1. tetragonal Ni15InAl4 [P4/mmm, no. 123]: r2SCAN saturation magnetisation μ_0M_s 0.23 T, spin polarization of the density of states at the Fermi level -62 %
2. tetragonal Ti4WAl3 [P4/mmm, no. 123]: r2SCAN saturation magnetisation μ_0M_s 0.050 T, spin polarization of the density of states at the Fermi level 40 %
3. triclinic C20H16FeN6O10 [P-1, no. 2]: r2SCAN+rVV10 saturation magnetisation μ_0M_s 0.095 T
4. tetragonal ScNb2Mn3 [P4/mmm, no. 123]: r2SCAN saturation magnetisation μ_0M_s 0.73 T, spin polarization of the density of states at the Fermi level -22 %
5. tetragonal MgFePd14 [P4/mmm, no. 123]: r2SCAN saturation magnetisation μ_0M_s 0.36 T, spin polarization of the density of states at the Fermi level -50 %
6. cubic K6EuBr8 [Fm-3m, no. 225]: r2SCAN+rVV10 saturation magnetisation μ_0M_s 0.15 T
7. monoclinic Ba2Pu3O8 [C2/m, no. 12]: r2SCAN saturation magnetisation μ_0M_s 0.57 T
8. tetragonal MnNi6Al [P4/mmm, no. 123]: r2SCAN saturation magnetisation μ_0M_s 0.84 T, spin polarization of the density of states at the Fermi level -25 % [experimental value: MnNi6Al (alloy, Pm-3m): saturation moment per atom = 0.4662 μB (vibrating sample magnetometer down to 4.2 K)]
9. BiCu2F8 [I422]: r2SCAN saturation magnetisation μ_0M_s 0.077 T, spin polarization of the density of states at the Fermi level 100 %
10. monoclinic In3PuS6 [P21/m, no. 11]: r2SCAN saturation magnetisation μ_0M_s 0.26 T
11. La5AlSn2 [I4/mcm]: r2SCAN saturation magnetisation μ_0M_s 0.082 T, spin polarization of the density of states at the Fermi level 36 %
12. tetragonal Ti3Te [I-4, no. 82]: r2SCAN saturation magnetisation μ_0M_s 0.029 T, spin polarization of the density of states at the Fermi level -12 %
13. monoclinic EuZrF7 [P21, no. 4]: r2SCAN saturation magnetisation μ_0M_s 0.48 T
14. monoclinic Mn2CrO5 [P2/c, no. 13]: r2SCAN+U saturation magnetisation μ_0M_s 1.46 T
15. rhombohedral URuH6 [R-3m, no. 166]: r2SCAN saturation magnetisation μ_0M_s 0.36 T
16. trigonal CsMnInCl6 [P312, no. 149]: r2SCAN+U+rVV10 saturation magnetisation μ_0M_s 0.20 T
17. rhombohedral BaScF6 [R-3m, no. 166]: r2SCAN saturation magnetisation μ_0M_s 0.097 T, spin polarization of the density of states at the Fermi level -100 %
18. Eu2Tc2O7 [Fd-3m]: r2SCAN saturation magnetisation μ_0M_s 1.26 T, spin polarization of the density of states at the Fermi level 100 %
19. Sr16Co2Fe6Mo8O45 [P1]: r2SCAN+U saturation magnetisation μ_0M_s 0.21 T
20. trigonal LiTl3Mn2Br9 [P-3m1, no. 164]: r2SCAN+U+rVV10 saturation magnetisation μ_0M_s 0.25 T, spin polarization of the density of states at the Fermi level 100 %
21. tetragonal Y2Ni4RuGa3 [P-4m2, no. 115]: r2SCAN saturation magnetisation μ_0M_s 0.001 T, spin polarization of the density of states at the Fermi level -2 %
22. monoclinic Rb2EuP2O7 [C2/c, no. 15]: r2SCAN saturation magnetisation μ_0M_s 0.42 T
23. monoclinic NiRh3Pt4 [C2/m, no. 12]: r2SCAN saturation magnetisation μ_0M_s 0.29 T, spin polarization of the density of states at the Fermi level -7 %
24. tetragonal ScMnPd14 [P4/mmm, no. 123]: r2SCAN saturation magnetisation μ_0M_s 0.31 T, spin polarization of the density of states at the Fermi level -28 %